Simulation summary

At the rSCAN level, orthorhombic Rb<sub>2</sub>MgIBr<sub>3</sub> [Immm] (under 1.5 GPa pressure) shows a calculated smallest direct gap of 4.491 eV.
In the lab, La2O3 (C-form, Ia-3) shows an optical gap of 5.6 eV (film, onset of strong absorption, UV absorption edge). According to DFT-HSE06, orthorhombic lanthana (La<sub>2</sub>O<sub>3</sub>) [Pnma] (+1% (100) biaxial strain, out-of-plane dimension fixed) has a calculated smallest direct gap of 4.128 eV.
At the DFT-HSE06 level, triclinic Sr<sub>2</sub>Te<sub>3</sub> [P-1] (same cell size and shape as Sr<sub>2</sub>Se<sub>3</sub>) shows a calculated smallest direct gap of 0.899 eV.
At the B3PW91 level, cubic NiZnGe<sub>6</sub>N<sub>6</sub> [Fm-3m] shows a calculated smallest direct gap of 1.350 eV.
According to DFT-HSE06, hexagonal SrZnOTe [P6<sub>3</sub>mc] has a calculated smallest direct gap of 2.974 eV.
According to DFT-HSE06, MgGeAs2 [I-42d] (+2.4% biaxial strain in the (100) plane, other dimensions held) has a calculated smallest direct gap of 1.247 eV, a reciprocal of the direction-averaged inverse hole effective mass of 0.189 mₑ, an energy difference ΔE with respect to the unstrained lattice of 10.95 meV/atom and a mean in-plane normal stress in the tension-positive convention of 2.901 GPa.
According to DFT-HSE06, spinel zinc gallate (under uniaxial strain of +1.6% in the [001] direction) has a calculated smallest direct gap of 4.507 eV, an energy difference ΔE with respect to the unstrained lattice of 1.176 meV/atom and a longitudinal stress in uniaxial tension (+) or compression (−) of 2.426 GPa.
When Ba2BiTaO6 (R-3) is measured, the band gap is 3.2 eV (film, 40 nm, optical absorption). According to DFT-HSE06, monoclinic Ba<sub>2</sub>BiTaO<sub>6</sub> (under uniaxial strain of -3% in the [010] direction) has a calculated smallest direct gap of 3.374 eV, an energy difference ΔE with respect to the unstrained lattice of 7.667 meV/atom and a longitudinal stress in uniaxial tension (+) or compression (−) of -5.035 GPa.
According to HSE06@PBE, hexagonal tin carbide (SnC) [P6<sub>3</sub>mc] has a calculated smallest direct gap of 1.659 eV.
At the DFT-r2SCAN level, La3Y2LuO9 [P3m1] shows a calculated smallest direct gap of 3.996 eV.
At the LC-ωPBE level, thortveitite-type scandium disilicate (under 10 GPa pressure) shows a calculated smallest direct gap of 12.56 eV and a median optical transition energy of 18.93 eV.
When PbV2O6 (Pnma) is measured, the band gap is 2.6 eV. According to DFT-HSE06, PbV2O6 [P-31m] has a calculated smallest direct gap of 1.799 eV.
According to DFT-HSE06, tetragonal Ga<sub>4</sub>P<sub>3</sub>Bi [I-42m] has a calculated smallest direct gap of 1.293 eV and a median optical transition energy of 4.575 eV.
According to DFT-PBEsol, triclinic Ga<sub>3</sub>AlP<sub>2</sub>SbAs [P1] (under 1 GPa pressure) has a calculated smallest direct gap of 0.277 eV.
According to DD-RSH-CAM, tetragonal LiCu<sub>2</sub>AgZrSe<sub>4</sub> [P-42m] has a calculated smallest direct gap of 3.315 eV.
According to DFT-HSE06, cubic Pb<sub>2</sub>ScBiO<sub>6</sub> [Fm-3m] has a calculated smallest direct gap of 3.576 eV and a reciprocal of the direction-averaged inverse hole effective mass of 0.640 mₑ.
When unstrained TiO2 (anatase, I41/amd) is measured, the smallest direct gap is 3.5 eV and the hole mass is 0.8 m_e (298 K). According to DFT-HSE06, ramsdellite titania [Pnma] (under uniaxial strain of -1.5% in the [010] direction) has a calculated smallest direct gap of 4.344 eV, a reciprocal of the direction-averaged inverse hole effective mass of 1.597 mₑ, an energy difference ΔE with respect to the unstrained lattice of 3.012 meV/atom and a longitudinal stress in uniaxial tension (+) or compression (−) of -5.707 GPa.
According to DD-RSH-CAM, ScAl6GaN8 [P3m1] (+3.6% uniaxial strain along [0001]) has a calculated smallest direct gap of 4.851 eV and a median optical transition energy of 10.43 eV.
Experiment gives SrY2S4 (orthorhombic, Pnma) a band gap of 3.1 eV. According to HSE12s, monoclinic SrY<sub>2</sub>S<sub>4</sub> [P2/m] has a calculated smallest direct gap of 2.556 eV.
At the HSE06+D3(BJ) level, monoclinic C<sub>12</sub>F<sub>8</sub>N<sub>4</sub>S<sub>2</sub> [C2/m] (under 1.5 GPa pressure) shows a calculated smallest direct gap of 1.367 eV.
Experimentally, unstrained Si (phase not stated) has a smallest direct gap of 3.4 eV (4.2 K, at Γ point) and a hole mass of 0.16 m_e (lowest hole mass). According to DFT-HSE06, 2H-silicon (sheared by +0.75% between the [11-20] and [0001] axes) has a calculated smallest direct gap of 1.680 eV, a reciprocal of the direction-averaged inverse hole effective mass of 0.260 mₑ, an energy difference ΔE with respect to the unstrained lattice of 0.191 meV/atom and a τ of 0.405 GPa.
According to B3PW91, orthorhombic In<sub>2</sub>GaAlN<sub>4</sub> [Amm2] (+1% [100] uniaxial strain, lateral dimensions fixed) has a calculated smallest direct gap of 2.126 eV and a median optical transition energy of 8.011 eV.
At the HSE06+D3(BJ) level, monoclinic C<sub>6</sub>HF<sub>5</sub>O [Cc] (under uniaxial strain of -1% in the [100] direction) shows a calculated smallest direct gap of 4.350 eV, an energy difference ΔE with respect to the unstrained lattice of 0.004 meV/atom and a longitudinal stress in uniaxial tension (+) or compression (−) of -0.003 GPa.
At the TPSSh level, BaSrAl4S8 [C222] (-1% biaxial strain in the (100) plane) shows a calculated smallest direct gap of 4.786 eV.
According to HSEsol, SnH3Br [Cmc21] has a calculated smallest direct gap of 5.070 eV and a reciprocal of the direction-averaged inverse hole effective mass of 1.270 mₑ.
According to TPSSh, tetragonal Sr<sub>2</sub>CdH<sub>6</sub> [I4/mmm] has a calculated smallest direct gap of 3.029 eV.
According to LAK, tetragonal Ga<sub>7</sub>N<sub>2</sub>P<sub>5</sub> [I-4m2] has a calculated smallest direct gap of 1.088 eV.
At the MS2 level, tetragonal CdZrN<sub>2</sub> [I4<sub>1</sub>/amd] shows a calculated smallest direct gap of 1.743 eV.
At the M06-SX level, monoclinic Cd<sub>5</sub>HgS<sub>3</sub>Te<sub>3</sub> [Cm] (+1.6% (001) biaxial strain) shows a calculated smallest direct gap of 1.193 eV.
In experiments on unstrained BiSbSe2Te (alloy, R-3m), the band gap is 0.26 eV (5 K, onset of infrared transmittance). At the GW (G0W0@r2SCAN) level, trigonal BiSbSe<sub>2</sub>Te [P3m1] (same cell size and shape as InSbSe<sub>2</sub>Te) shows a calculated smallest direct gap of 0.702 eV.
According to r2SCAN+rVV10, monoclinic Ca<sub>2</sub>Ti<sub>2</sub>SnO<sub>8</sub> [C2/m] has a calculated smallest direct gap of 3.597 eV.
According to DFT-HSE06, orthorhombic NaLi<sub>3</sub>ZrSe<sub>2</sub>S<sub>2</sub> [Cmm2] has a calculated smallest direct gap of 4.071 eV and a median optical transition energy of 6.782 eV.